Simulation summary

According to r2SCAN meta-GGA, Ba$_3$Cd$_2$As$_4$ (space group C2/m, #12) has a ΔE$_f$ of -1.1 eV/atom.
At the r2SCAN meta-GGA level, a (201) slab of LuCuO$_3$ (space group Pnma, #62) shows a surface energy per unit area of 1.3 J/m2.
According to r2SCAN meta-GGA, Eu$_2$AuPb (space group P4/mmm, #123) has a volume per atom of 29 A^3/atom.
According to r2SCAN meta-GGA, a (101) slab of RbVN$_2$ (space group I$\bar{4}$2d, #122) (remark: may be polar) has a surface energy per unit area of 1.2 J/m2.
At the r2SCANh level, alpha-Ga$_4$GeO$_8$ shows a calculated E$_{gap}$ of 4.1 eV.
At the PBEsol ΔSCF, scaled to measurement level, Gd2OS2 (space group Pnma) shows an estimated lowest 4f→5d absorption energy of Ce³⁺ of 2.69 eV.
At the r2SCAN meta-GGA level, chalcopyrite zinc tin phosphide (space group I$\bar{4}$2d, #122) (NM calculation) shows a volume per atom of 23 A^3/atom.
According to r2SCAN+rVV10, CsCuZrS$_3$ (space group Cmcm, #63) has a ρ$_{calc}$ of 4.51 g/cm^3, an E$_{hull}$ (compound itself excluded from the hull) of -114 meV/atom and a cohesive energy of 4.88 eV/atom.
According to r2SCAN meta-GGA, Tb$_3$NiSi$_2$ (space group Pnma, #62) has a volume per atom of 22 A^3/atom.
At the G0W0@r2SCAN, before the exciton level, MgCd$_2$S$_3$ (space group Cmc2$_1$, #36) shows a calculated G0W0 band gap without excitonic effects of 3.44 eV.
At the r2SCAN+rVV10 level, a (221) slab of Ag$_2$ZnGeTeS$_3$ (space group Cm, #8) shows a surface energy per unit area of 0.5 J/m2.
At the r2SCAN meta-GGA level, Ge$_5$F$_{12}$ (space group P2$_1$/c, #14) shows a total magnetic moment per atom of 0.0 μ_B/atom.